Calculated properties

GeLi2O6W (space group P4/m, tetragonal) by MACE-MPA-0 (machine-learned potential) -> volume per atom 10.5 Å3/atom
Ge7Si5 (space group P3m1, trigonal), (10-10) biaxial strain, ε = -1.5% by GGA-PBE -> volume per atom 21.8 Å3/atom
AlIn3N4 (space group Pm, monoclinic) by SevenNet-l3i5 (machine-learned potential) -> volume per atom 14.6 Å3/atom
hexagonal Cl3CsMg (space group P63/mmc, hexagonal) by PBEsol+D3(BJ) -> volume per atom 25.8 Å3/atom
LaO14Ta2Y5 (space group C2/m, monoclinic) by SevenNet-l3i5 (machine-learned potential) -> volume per atom 13.7 Å3/atom
KO6ScTi2 (space group Pmm2, orthorhombic), at p = 5 GPa by GGA-PBEsol -> volume per atom 11.8 Å3/atom
Co2Ta (space group Fd-3m, cubic) by GGA-PBEsol -> volume per atom 12.2 Å3/atom; vs measured: volume 12.59 Å³/atom (diffraction)
BaPbZr2O6 (space group Pmm2) by GGA-PBEsol -> volume per atom 14.5 Å3/atom
Zr2Nb3C2N3 (space group R3m), at 12 GPa by vdW-DF2 -> volume per atom 11.8 Å3/atom
O2SnZn (space group P4mm, tetragonal) by vdW-DF-cx -> volume per atom 16.1 Å3/atom
Ni3Pt (space group R-3m, rhombohedral), spin-restricted by GGA-PBEsol -> volume per atom 11.8 Å3/atom
Au2NiPt (space group P2/m, monoclinic) by MACE-MPA-0 (machine-learned potential) -> volume per atom 15.8 Å3/atom